Task: estimate the DFT (LDA) result for the (100) surface of Cu3InSe4 (space group I-42m) (14.0 Å film).
Answer: work function 5.11 eV

Q: What does MS-PBEl give for the Va_Pt⁰ defect (12-fold site) in InPt₅Ge (space group P4/mmm, no. 123) (vs. pure elements, 28 atoms/cell) (remark: doubtful: it includes the strain energy of another functional's geometry)?
A: The formation energy is 0.70 eV.

Task: estimate the DFT-PBEsol result for the Teᵢ⁰ defect in BiAg₅Te₆ (space group C2/m, no. 12) (supercell of 36 atoms).
Answer: density of states within about 0.4 eV of the Fermi level 0.457 states/eV per atom

Task: estimate the DFT-r2SCAN result for a neutral Al-on-Hf antisite (site 2 of 5) in Hf12ZrAl3 (space group P4/mmm) (32-atom cell).
Answer: density of states within about 0.4 eV of the Fermi level 0.924 states/eV per atom

Task: estimate the DFT-r2SCAN result for the K_Na defect in NaC₂O₂ (space group P2₁/c, no. 14) (1 of 8 replaced).
Answer: substitution energy 0.02 eV

Q: What does DFT-r2SCAN give for a (110) film of MgRu2Al3 (about 9 Å thick (on the ordered crystal's own axes), with In for the outermost Al)?
A: The work function is 4.30 eV.

Q: What does mBEEF give for the (110) Pt₃Co₂ surface (space group I4/mmm, no. 139) (slab thickness = 7.6 Å)?
A: The work function is 5.29 eV.

Q: What does r²SCAN+rVV10 give for the (110) Mn₃V₂Ta surface (space group P4/mmm, no. 123) (slab thickness = 8.2 Å) (remark: doubtful)?
A: The work function is 4.77 eV.

Task: estimate the vdW-DF3-opt2 result for the (110) PtMgAs surface (space group F4̄3m, no. 216) (slab thickness = 10.7 Å).
Answer: theoretical band gap 0.00 eV

Q: What does r²SCAN+rVV10 give for TaZr₂HfSe₈ (space group P2/m, no. 10)?
A: The lattice constant a is 6.413 Å, the lattice constant b is 3.694 Å and the lattice constant c is 12.40 Å.

Q: What does DFT-HSE06 give for Ba3TaNbTiO9 (space group P3m1)?
A: The theoretical band gap is 0.00 eV.

Q: What does PET-MAD-S 1.6 (machine-learned potential) give for the Va_Rh⁰ defect in Ga₆RhLa (space group P4/mmm, no. 123) (vs. pure elements, 32 atoms/cell)?
A: The formation energy is 2.38 eV.

Task: estimate the SCAN+rVV10 result for a nanosheet of YI₃ (space group R3̄, no. 148) (1-layer slab).
Answer: cleavage energy 0.15 J/m²

Q: What does OFR2 give for the Va_In⁰ defect (site 3 of 4) in Ga₂In₄PAs₅ (space group Pmm2, no. 25) (vs. pure elements, 24 atoms/cell) (remark: doubtful: it includes the strain energy of another functional's geometry)?
A: The formation energy is 3.73 eV.

Task: estimate the r²SCAN+SOC result for the (101̄0) LaC₈ surface (space group P6/mmm, no. 191) (slab thickness = 8.6 Å).
Answer: work function 1.63 eV

Q: What does DFT (LDA) give for Ca substituting for Sr (16-fold site) in Sr3Ag9Zn2 (space group Immm) (11.1% Ca)?
A: The density of states within about 0.4 eV of the Fermi level is 0.378 states/eV per atom.

Q: What does DFT-HSE06 give for Ni substituting for Cu in Ba2CuO2F (space group R-3m) (1 in 7) (remark: doubtful: the k-points may have missed a band edge, or a crossing of bands)?
A: The theoretical widest gap near the Fermi level is 3.422 eV and the theoretical gap between filled and empty levels is 3.422 eV.

Task: estimate the DFT (LDA) result for a sheet of TiCl2 (space group R3m) (3 layers).
Answer: electron effective mass 1.34 electron masses

Task: estimate the PET-OMAD-S (machine-learned potential) result for SnAu₂Sb (space group R3̄m, no. 166) (remark: without LO-TO splitting).
Answer: highest zone-center phonon 119 cm⁻¹

Q: What does DFT-HSE06 give for Al₂Ga₃InAs₂Sb₄ (space group P1, no. 1) (remark: doubtful: it includes the strain energy of another functional's geometry)?
A: The energy of mixing from Ga2AlAsSb2 and In2AlAsSb2 in the Cm structure is -0.565 meV/atom.

Task: estimate the DFT-PBEsol result for IrV₉ (space group C2/m, no. 12).
Answer: density of states within about 0.2 eV of the Fermi level 1.152 states/eV per atom, shear modulus (Hill average) 58.71 GPa, Young's modulus (Hill average) 161.9 GPa, Poisson's ratio (Hill average) 0.379, longitudinal speed of sound in a polycrystal 5.999 km/s and transverse speed of sound in a polycrystal 2.652 km/s

Task: estimate the DFT-HSE06 result for the (100) In₃Zr surface (space group I4/mmm, no. 139) (slab thickness = 10.6 Å) (remark: doubtful: it includes the strain energy of another functional's geometry).
Answer: surface energy 1.26 J/m²

Task: estimate the SevenNet-l3i5+D3(BJ) (machine-learned potential) result for the Va_Sr⁰ defect in TaLaSr₂O₆ (space group P2₁/c, no. 14) (vs. pure elements, 40 atoms/cell).
Answer: formation energy 7.48 eV

Task: estimate the DFT-PBEsol result for the Hf_Zr defect in CuPd₉Zr₂ (space group P4/mmm, no. 123) (1 of 4 replaced).
Answer: substitution energy -0.13 eV

Task: estimate the PBEsol+DMFT result for a (110) film of V3W6Cr2 (about 8 Å thick (on the ordered crystal's own axes)).
Answer: largest lasting moment of a d shell in the paramagnet 0.817 μB, largest instantaneous moment of a d shell 2.319 μB and mass enhancement of the quasiparticles 1.260

Task: estimate the sX-LDA result for the (101̄0) ordered Sc₀.₅Ga₀.₅N surface (space group R3̄m, no. 166) (slab thickness = 4.5 Å) (remark: doubtful: it includes the strain energy of another functional's geometry).
Answer: surface energy 2.74 J/m²

Q: What does DFT-r2SCAN give for the Hg_In defect (next to 1 As and 3 P) in GaIn₂P₂As (space group Cm, no. 8) (1 of 12 replaced)?
A: The substitution energy is 1.66 eV.

Q: What does DFT-HSE06 give for Ag₁₄NiCo (space group Cmmm, no. 65)?
A: The theoretical band gap is 0.00 eV.

Task: estimate the DFT-HSE06 result for Al substituting for Sn (site 1 of 2) in MgPbSnS3 (space group P3m1) (1 in 8).
Answer: theoretical widest gap near the Fermi level 0.812 eV and theoretical gap between filled and empty levels 0.000 eV

Task: estimate the DFT-r2SCAN result for the Ti_Sc defect (8-fold site) in Sc₅Si₃ (space group P6₃/mcm, no. 193) (1 of 30 replaced).
Answer: lattice constant a 7.872 Å, lattice constant c 5.805 Å, mean distance from the doped site to its 8 nearest neighbours 2.778 Å and change in volume per atom -0.867 %

Q: What does DFT-HSE06 give for perovskite SnBaO₃?
A: The theoretical widest gap near the Fermi level is 2.512 eV and the theoretical gap between filled and empty levels is 2.512 eV.
Experiment gives it a band gap of 2.97 eV (cubic perovskite, single crystal, 300 K, STEM-EELS).

Q: What does DFT-r2SCAN give for NbTaGe (space group Pnma, no. 62)?
A: The density of states within about 0.4 eV of the Fermi level is 0.367 states/eV per atom.